C11: theory against experiment

### pyrargyrite Ag3SbS3
| source | value | notes |
|---|---|---|
| r²SCAN+rVV10 | 49.7 GPa | calculated |
| experiment | 52.7 GPa | pyrargyrite, single crystal |

### beta-AuCd
| source | value | notes |
|---|---|---|
| PBEsol | 116.3 GPa | calculated |
| PBE | 91.74 GPa | calculated |
| LDA | 134.9 GPa | calculated |
| experiment | 90.3 GPa | bcc, single crystal, ordered |

### layered perovskite Sr2RuO4
| source | value | notes |
|---|---|---|
| PBE0 | 308 GPa | calculated |
| PBE | 227 GPa | calculated |
| PBEsol | 261 GPa | calculated |
| experiment | 235 GPa | single crystal, 4 K, pulse-echo ultrasound |
| experiment | 232 GPa | single crystal, 300 K, resonant ultrasound spectroscopy |

### rock-salt TaC
| source | value | notes |
|---|---|---|
| PBE | 727.5 GPa | calculated |
| r2SCAN | 745.5 GPa | calculated |
| LDA | 813 GPa | calculated |
| experiment | 550 GPa | B1, single crystal, neutron data |
| experiment | 595 GPa | B1, single crystal, ultrasonics |